Formula  Symmetry  System  Method  Remark  Result  measured
ordered In0.75Al0.25P  #160  +1% (0001) biaxial strain  GFN1-xTB (tight binding)  -  strain energy E_s 1.920 meV atom⁻¹; average in-plane stress (tensile positive) 1.204 GPa  -
VN  P-6m2  on the lattice of TaN  r²SCAN+rVV10  doubtful  mean density of states in a window of roughly ±0.2 eV centred on E_F 0.146 states/eV per atom  -
Li2AuGe  #216  -  PBE  -  lattice constant a 6.254 Å; crystal density 7.696 g/cm³; average nearest-neighbor distance 2.708 Å; shortest Ge nearest-neighbour distance 2.708 Å; maximum distance from Ge to its first-shell neighbors 2.708 Å  a = 6.17 Å (diffraction)
Pb3TeO6  #63  at the lattice parameters of Pb3SeO6  LAK  -  electron effective mass 0.50 m₀  -